According to GGA-PBE, WMo7N8 in Cm (at a pressure of 6 GPa) has a N(E) within ~0.4 eV of E_F of 0.400 states/eV per atom.

According to WC, V4AlC3 MAX phase in P63/mmc has a N(E) within ~0.4 eV of E_F of 0.410 states/eV per atom.

According to PET-OMat-S (machine-learned potential), TiTa in Cmmm (fixed TiW cell) has a lowest zone-center optical phonon frequency (negative if imaginary) of -26.78 1/cm.

According to GGA-PBEsol, Mg2SnSe3 in Immm (fixed Mg2SnS3 cell) has a calculated E_gap of 0.25 eV.

At the PBE+D3(BJ) level, WNbS4 in P-6m2 shows a volume of 18.0 Å³ per atom.

According to DFT-LDA, a two-dimensional structure of Ge2MoCrTe6 has a net spin moment of 0.58 μB/atom.

According to GGA-PBE, Ba2TiVS6 in P-3m1 (biaxial ε_∥ = +1%, (0001) plane) has a volume of 23.0 Å³ per atom.

According to r2SCAN meta-GGA, SrSnCSe in R3m (at 2 GPa) (remark: doubtful) has a N(E) within ~0.2 eV of E_F of 0.186 states/eV per atom.

At the GGA-PBEsol level, Y2HfGeO7 in Cm (uniaxial strain ∥ [010]: +1.6%, transverse dimensions constant) shows a total (electronic + ionic) dielectric constant of 10.2.

According to MACE-MPA-0+D3(BJ) (machine-learned potential), Y2OSe2 in Pnma has a modulus of rigidity (Hill average) of 30.43 GPa, a VRH-averaged elastic modulus E of 79.32 GPa, a Poisson's ratio (Hill) of 0.303, a longitudinal sound velocity v_l (polycrystalline) of 4.449 km/s, a polycrystalline shear wave velocity of 2.363 km/s and a θ_D from the mean sound velocity of 283.0 K.

According to rev-vdW-DF2, PdBrCl in Cc (+2% [100] uniaxial strain) has a length of lattice vector a of 12.61 Å, a b-axis length of 3.841 Å, a length of lattice vector c of 6.448 Å, a mass per unit volume of 4.828 g/cm3, an average nearest-neighbor distance ⟨d_NN⟩ of 2.375 Å and a shortest center-to-vertex distance in the Pd coordination polyhedron of 2.341 Å.

According to rigid-ion Morse (force field), SnGeSi2O8 in Pmmm (sheared by +2.25% between the [100] and [001] axes) has a total energy per atom referenced to zero strain of 1.455 meV/atom and a stress in shear of 2.185 GPa.

According to PBE+D3(BJ), HfTiS4 in P2/m has a volume of 19.8 Å³ per atom.

At the SevenNet-0+D3(BJ) (machine-learned potential) level, Ga2SeS in P3m1 shows a volume of 23.0 Å³ per atom.

At the WC level, Y2ScInN4 in R3m (+2.4% biaxial strain in the (11-20) plane) shows a m_h* (harmonic average over directions) of 0.438 m_0.

According to GGA-PBEsol, a sheet of HfSe3 has an average nearest-neighbor distance ⟨d_NN⟩ of 2.543 Å, a thickness excluding van der Waals radii of 6.079 Å, a length of lattice vector a of 3.693 Å, a b-axis length of 5.359 Å and a ⟨d⟩ from the Se site to its 4 NNs of 2.720 Å.

Experiment gives GeBi2Te4 (R-3m) a band gap of 0.18 eV. At the DFT-LDA level, GeBi2Te4 in R-3m shows a calculated lowest direct band-gap energy E_dir of 0.416 eV.

According to PBE+D3, RbAu2Br3 in Cmcm (remark: doubtful: it includes the strain energy of another functional's geometry) has a formation energy from the elements of -0.66 eV atom⁻¹.

At the SevenNet-0+D3(BJ) (machine-learned potential) level, In2Ga2SSe3 in P3m1 (-1% [11-20] uniaxial strain) (remark: without LO-TO splitting) shows a highest optical phonon frequency at Γ of 267 1/cm.

According to rev-vdW-DF2, AuTlAsCl in P3m1 (at a pressure of 2 GPa) (remark: doubtful) has a mean Fermi velocity ⟨v_F⟩ of 3.187 10⁵ m/s.

Experiment gives ZnTe (F-43m) a volume of 28.22 Å³/atom (diffraction). According to DFT-LDA, ZnTe (zinc telluride) in P63mc has a volume of 28.0 Å³ per atom.

According to r2SCAN+rVV10, open-framework silicon (Si24) has an energy difference ΔE with respect to the Ia-3 phase of -52.49 meV/atom.

At the LAK level, PbBi in Pm-3m shows a volume of 34.8 Å³ per atom.

According to PBEsol+D3, B4 magnesia (at a pressure of 6 GPa) has a CBM effective mass of 0.35 m_0.

According to rev-vdW-DF2, Pb2SSe in Amm2 has a m_h* (harmonic average over directions) of 0.222 m_0.

According to GGA-PBE, Cs3ZnCl5 in I4/mcm (remark: doubtful) has a m_h* (harmonic average over directions) of 2.900 m_0.

At the DFT-LDA level, AlB4N4P in R3m shows a N(E) within ~0.2 eV of E_F of 0.051 states/eV per atom.

At the r2SCAN meta-GGA level, AgHF2 (silver hydrogen fluoride) in R-3m shows a volume of 14.0 Å³ per atom.

At the rev-vdW-DF2 level, InBAl2As4 in Pm (-2.4% [100] uniaxial strain) (remark: doubtful) shows a CBM effective mass of 0.25 m_0.

At the GGA-PBEsol level, Cs2HgSe in Fm-3m shows a length of lattice vector a of 8.457 Å, a mass per unit volume of 5.989 g/cm3 and an average nearest-neighbor distance ⟨d_NN⟩ of 3.662 Å.

According to PW91, AuCdIn8 in C222 has a formation energy from the elements of -0.04 eV atom⁻¹.

According to HSE06@PBE, NaAgO in I4/mmm (-2% [001] uniaxial strain) has a calculated lowest direct band-gap energy E_dir of 2.519 eV.